[r2SCAN] ZrOSe [P4/nmm], (100) surface, 5.5 Å thick film: specific surface energy = 1.1 J m⁻²
[PBEsol] ordered CuIn₀.₅Al₀.₅O₂ [C2/m]: enthalpy of formation = -1.6 eV atom⁻¹
[r2SCAN] Al₃Ga₃N₃As₂P [P31m]: lattice parameter a = 6.169 angstrom, c = 5.896 angstrom
[HSE03] Si₂CGe [I4̄2d], (110) surface, 8.8 Å thick film: conduction band minimum below the vacuum level = 4.7 eV
[r2SCAN+D3(BJ)] ordered In₀.₇₅Ga₀.₂₅Bi [I4̄2m], (001) surface, 9.8 Å thick film: vacuum work function = 4.5 eV
[PBEsol] ordered Mg₀.₅Zn₀.₅O [Pmc2₁]: volume per atom = 12 Å^3/atom
[PBE] ordered Ga₀.₅Al₀.₅N [P3m1], neutral point defect Ga_Al (site 1 of 3), simulation box of 48 atoms: mean outward displacement of first-shell atoms from the defect site = 0.051 angstrom, maximum change in position of a host atom = 0.063 angstrom
[PBEsol] B1 zinc oxide, (110) surface, 4.5 Å thick film: average nearest-neighbour interatomic distance = 2.080 angstrom, extent of the slab's atomic coordinates along the surface normal = 2.880 angstrom, minimum distance between any two atoms = 2.076 angstrom
[PBEsol] GaTh₂ [I4/mcm]: enthalpy of formation = -0.4 eV atom⁻¹
[TPSS] SnNaP [P6₃mc], (112̄0) surface, 7.9 Å thick film: theoretical band gap = 1.1 eV; vs observed: bulk SnNaP (P63mc): optical gap 0.95 eV (from a Tauc plot for an indirect gap, at an unstated temperature, by diffuse reflectance)
[PBEsol] MgGaAlO₄ [R3m], neutral point defect V_O (next to 3 Ga), simulation box of 28 atoms: mean outward displacement of first-shell atoms from the defect site = -0.168 angstrom, maximum change in position of a host atom = 0.168 angstrom
[PBE] PbGe [F4̄3m]: lattice parameter a = 6.444 angstrom, density = 6.946 g/cc, average nearest-neighbour interatomic distance = 2.790 angstrom, minimum distance between any two atoms = 2.790 angstrom
[r2SCAN] NaBiS2 [R-3m], (11-20) surface, 16.3 Å film: average nearest-neighbour interatomic distance = 2.684 angstrom, extent of the slab's atomic coordinates along the surface normal = 14.18 angstrom, minimum distance between any two atoms = 2.576 angstrom
[HSE06@PBE] 4H-SnS2 [P63mc], sheet, 2 layers: ionisation energy = 7.3 eV; vs observed: SnS2 (P-3m1): ionisation energy 6.44 eV (single crystal, 300 K, slight surface contamination, possible band bending, XPS)
[PW91] 6H-silicon carbide [P6₃mc], point defect P_Si (site 1 of 3), 1 in every 24 substituted (remark: doubtful: it includes the strain energy of another functional's geometry): ΔE_sub = 1.9 eV
[LDA] TaYBr₄Cl₄ [P2]: energy relative to the composition-weighted average of YTaCl₈ and YTaBr₈ in their P2 forms = -0.814 meV/atom, directionally averaged hole effective mass (harmonic mean) = 1.447 m0